Computed values

vdW-DF-cx gives Fe6O (P-31m, #162) a volume of 10.9 Å³/atom.
MACE-MPA-0 (machine-learned potential) gives Ti9Al3C2N (P-3m1, #164) (-3.6% (10-10) biaxial strain) a volume of 13.7 Å³/atom.
PET-OMat-S (machine-learned potential) predicts that VPt5 (P4/mmm, #123) has a volume of 15.2 Å³/atom.
HSE gives RbKCuAs (P2_1/m, #11) a volume of 30.0 Å³/atom.
PET-OMat-S (machine-learned potential) predicts that MgCdHg2Se4 (P3m1, #156) (P3m1 ordering, 30% unlike pairs) has a volume of 29.6 Å³/atom.
GGA-PBEsol gives BaEu2Cu6Al3 (C2/m, #12) (+1.2% (010) biaxial strain) a volume of 20.6 Å³/atom.
rVV10 predicts that C4H2N4S4 (C2/c) (at 4.5 GPa) has a volume of 12.0 Å³/atom. Experiment gives C4H2N4S4 (C2/c) at ambient pressure a volume of 15.05 Å³/atom (291 K, diffraction).
SOGGA11 predicts that MoWSb3 (Cm) (at 1 GPa) has a volume of 21.3 Å³/atom.